First-principles data

With DFT-PBEsol, we obtain for Mo2PAs3 (space group Cm) a density of states within about 0.4 eV of the Fermi energy of 0.344 states/eV per atom.

With PBE+D3(BJ), we obtain for the neutral point defect V_{Zr} in ordered Hf0.5Zr0.5S1.5Te0.5 (space group P3m1) (24-atom cell) a density of states within about 0.4 eV of the Fermi energy of 0.208 states/eV per atom.

Calculations on ordered In0.5Ga0.5N (space group R3m) with PET-OMat-S+D3(BJ) (machine-learned potential) yield a ΔH_f of -0.26 eV atom⁻¹.

Calculations on ordered Sc0.6Al0.4N (space group C2/m) with DFT-r2SCAN yield a m_h* (harmonic average over directions) of 0.426 m_0.

Calculations on a sheet of InGaSe2 (space group R3m) (2 layers) with HSE06@PBE (remark: doubtful) yield an ionization potential (IP) of 6.08 eV.

With DFT-PBE, we obtain for Cs2LaYZn2Te6 (space group C2/m) a crystal density of 4.927 g cm⁻³, a ⟨d_NN⟩ of 2.977 Å, a cell length a of 17.30 Å, a b-axis lattice constant of 4.518 Å, a c of 11.99 Å and a conventional unit cell angle β of 90.75 deg.

Calculations on a sheet of Pb2SnGeS4 (space group Pm) (2 layers) with rev-vdW-DF2 yield a calculated band gap E_g of 0.00 eV.

Calculations on ordered NaMnAs0.5Sb0.5 (space group P4mm) with DFT-PBEsol yield a maximum local spin moment of 3.444 Bohr magnetons.

Calculations on a 2D slab of 3R-MoS2 (3 layers) with DFT (LDA) yield an energy of cleavage of 0.21 J m-2.

Calculations on Ta2Mo3 (space group Fmmm) with MACE-MPA-0 (machine-learned potential) yield a ΔH_f of -0.06 eV atom⁻¹.

Calculations on the (100) surface of W4Mo (space group C2/m) (12.9 Å film) with r2SCAN+rVV10 yield a density of states within about 0.2 eV of the Fermi energy of 0.659 states/eV per atom.

Calculations on chalcopyrite AgAlSe2 (space group I-42d) with DFT-PBE yield a calculated min. direct gap of 1.104 eV. When AgAlSe2 (I-42d) is measured, the band gap is 2.55 eV.